LiCaP (P-62m), -1% biaxial strain in the (0001) plane by GW (G0W0@PBE) => calculated min. direct gap 2.494 eV
TaMoS2Se2 (P-6m2) by PBE+D3(BJ) => unit-cell parameter a 3.285 Å, c 12.36 Å, density 7.173 g/cm^3, mean distance to the closest neighbouring atom 2.500 Å, min. Se–1NN distance 2.569 Å, first-shell Se bond distance (max.) 2.569 Å
ordered Na0.75Li0.25I (P-43m) by PW91 => C44 3.64 GPa
CaCu5-type LaCo5, [1-100] axis strained uniaxially by -1% by MACE-MPA-0 (machine-learned potential) => average volume per atom 14.6 Å³/atom [experiment: unstrained LaCo5 (P6/mmm): volume = 14.96 Å³/atom (diffraction)]
ordered W0.5Mo0.5O2, nanosheet by DFT-PBEsol => E_vac − E_VBM 6.54 eV
ordered Ge0.5Si2.5N4 (I-4), [110] axis strained uniaxially by +0.75% by DFT (LDA) => ΔE vs. the undeformed cell 0.608 meV per atom, σ (uniaxial, tension positive) 2.804 GPa
CuCrS2 (R-3m) by DFT-r2SCAN => maximum atom-resolved spin moment 2.986 μB [experiment: CuCrS2 (R3m): ordered moment = 2.37 μB (for Cr, by neutron diffraction)]
BiSmCuO4 (I4mm) by MACE-MPA-0 (machine-learned potential) => formation energy -1.97 eV/atom
Li3Te4TaO12 (P1), -2.25% biaxial strain in the (001) plane, other dimensions held by DFT-PBE => mean distance to the closest neighbouring atom 1.916 Å, min. Li–1NN distance 1.883 Å, first-shell Li bond distance (max.) 2.046 Å
ordered In0.5Ga0.5P0.5As0.5 (Pmm2) by PET-OMAD-S (machine-learned potential) => average volume per atom 24.0 Å³/atom
SnMoS4, nanosheet by DFT-PBE => electron work function 5.97 eV
ordered MgSe0.25Te0.75 (P-4m2) by B3LYP => calculated min. direct gap 3.525 eV